[GGA-PBEsol] HfMn6Sn6 (space group P6/mmm, no. 191), FM spin arrangement: density of states within about 0.4 eV of the Fermi energy = 0.545 states/eV per atom, spin polarisation of the electronic states near the Fermi level = -2.31 %, max. atomic spin moment ms = 2.245 μ_B; vs experimental value: HfMn6Sn6 (P6/mmm): ordered moment = 2.18 μB (powder, for Mn, 2 K, neutron diffraction)
[GLLB-SC] silver plumbite (space group C2/c, no. 15), -4.5% (001) biaxial strain: electron effective mass = 0.80 m_0
[GGA-PBE] Na6SbBi (space group P-6m2), +1% uniaxial strain along [1-100], other dimensions held: strain energy Es = 0.334 meV atom⁻¹, tension-positive uniaxial stress = 0.344 GPa
[GGA-PBEsol] ordered W0.875Mo0.125 (space group P-4m2, no. 115): density of states within about 0.2 eV of the Fermi energy = 0.332 states/eV per atom